DFT results

With DFT-PBEsol, we obtain for SnGeSi4(010) (space group Cm) (d_slab = 6.0 Å, hydrogen termination) an excess energy per unit surface area vs. the bulk and free H2 molecules of 0.229 J/m^2.
Calculations on TaRu2Al (space group P4/mmm) with DFT-r2SCAN yield a mean density of states in a window of roughly ±0.4 eV centred on EF of 0.229 states/eV per atom.
With DFT-PBEsol, we obtain for LiMoC2(11-20) (space group R-3m) (film 4.6 angstroms in thickness) a mean density of states in a window of roughly ±0.2 eV centred on EF of 0.484 states/eV per atom.
Calculations on a neutral Sb vacancy in GaAlPSb (space group Cm) (under -1.5% of biaxial strain in the (10-10) plane (on the ordered crystal's own axes), 36-atom cell, from the pure elements) with PBEsol+D3 (remark: doubtful: it includes the strain energy of another functional's geometry) yield a formation energy E_f of 1.93 eV.
Calculations on Al substituting for Ni in BaNiS2 (space group P4/nmm) (12.5% Al) with DFT-PBEsol (remark: doubtful) yield a total spin magnetic moment of the cell of 0.931 μ_B and a maximum local spin moment of 0.166 μ_B.
With DFT-PBE, we obtain for LiAgF2 (space group Pmn21) a volume of 13.5 A^3/atom.
Calculations on ordered Zr0.2Ti0.8N (space group I4/m) with DFT-PBEsol yield a mean density of states in a window of roughly ±0.4 eV centred on EF of 0.418 states/eV per atom.
Calculations on Cd2ZnS3(100) (space group C2) (film 12.0 angstroms in thickness) with revPBE yield a calculated Eg (direct) of 1.850 eV.
With MACE-MPA-0 (machine-learned potential), we obtain for a neutral Co interstitial in RuCoNi2Si8 (space group P4/mmm) (relative to the pure elements, supercell of 24 atoms) a formation energy E_f of -0.18 eV.
Calculations on beta-cuprous mercuric iodide(101) (space group I-42m) (film 5.6 angstroms in thickness) with DFT-HSE06 yield an electron affinity (EA) of 3.90 eV.
Calculations on the (010) surface of CrMnAs2 (space group Pmc21) (6.1 Å film) with DFT-PBEsol yield a mean density of states in a window of roughly ±0.2 eV centred on EF of 0.715 states/eV per atom and a spin polarization around the Fermi energy of 6.87 %.
With rev-vdW-DF2, we obtain for an ultrathin sheet of alpha-germanium monoselenide (N = 2 layers) an E_vac − E_VBM of 4.72 eV. In the lab, GeSe (orthorhombic (GeS-type, Pnma)) shows an ionisation energy of 5.47 eV (photoemission).
With DFT (LDA), we obtain for a neutral vacant Ge site (4-fold site) in Ge2SiN4 (space group Imma) (relative to the pure elements, supercell of 28 atoms) (remark: doubtful: it includes the strain energy of another functional's geometry) a formation energy E_f of 7.92 eV.
With DFT-PBE, we obtain for an ultrathin sheet of Hf3ZrSn4Se16 (remark: doubtful: it includes the strain energy of another functional's geometry) a mixing energy relative to isostructural HfSnSe4 and ZrSnSe4 sheets of -0.004 meV/atom.
Calculations on an ultrathin sheet of Ta3Se4S2 with DFT-r2SCAN yield a mean density of states in a window of roughly ±0.4 eV centred on EF of 0.433 states/eV per atom.
Calculations on BST 50/50 (BaSrTi2O6) (space group Amm2) with DFT-PBEsol yield a calculated largest energy gap near the Fermi level of 1.823 eV and a calculated occupied-unoccupied gap of 1.823 eV. Experimentally, Ba0.5Sr0.5TiO3 (alloy, Pm-3m) has an optical gap of 3.96 eV (film).
Calculations on a neutral vacant Sr site in SrAl2Si2 (space group P-3m1) (30-atom host supercell) with DFT-PBEsol yield a mean density of states in a window of roughly ±0.4 eV centred on EF of 0.256 states/eV per atom.
With PET-OMat-S (machine-learned potential), we obtain for Hf4Al2CN (space group P-3m1) a volume of 16.3 A^3/atom.
Calculations on B at the C position (4-fold site) in TaSi3C2Ge2 (space group Pm) (12.5% B substitution) with DFT-PBE yield a cell length a of 5.427 Å, a cell parameter along the b axis of 3.096 Å, a unit-cell edge length c of 7.158 Å, a mean distance between the dopant and its 4 nearest neighbours of 1.982 Å and a ΔV_atom/V_atom of 2.733 %.
Calculations on ScAlAs2 (space group R-3m) with DFT (LDA) yield a mean density of states in a window of roughly ±0.4 eV centred on EF of 0.227 states/eV per atom.
Calculations on a neutral vacancy (site 2 of 2) in 9R metallic lithium (space group R-3m) (relative to the pure elements, supercell of 48 atoms) with LAK (remark: doubtful: it includes the strain energy of another functional's geometry) yield a formation energy E_f of 0.67 eV.
With r2SCAN+D4, we obtain for tetradymite-type Sb2SeTe2 (space group R-3m) an E_form of -0.20 eV/atom.
Calculations on an ultrathin sheet of LaCI (space group C2/m) (1L) with PBE+D3(BJ) yield a mean density of states in a window of roughly ±0.2 eV centred on EF of 0.315 states/eV per atom.
Calculations on CdBiS2Br (space group C2/m) with DFT-PBE yield a volume of 26.0 A^3/atom. Experiment gives it a volume of 24.94 Å³/atom (293 K, diffraction).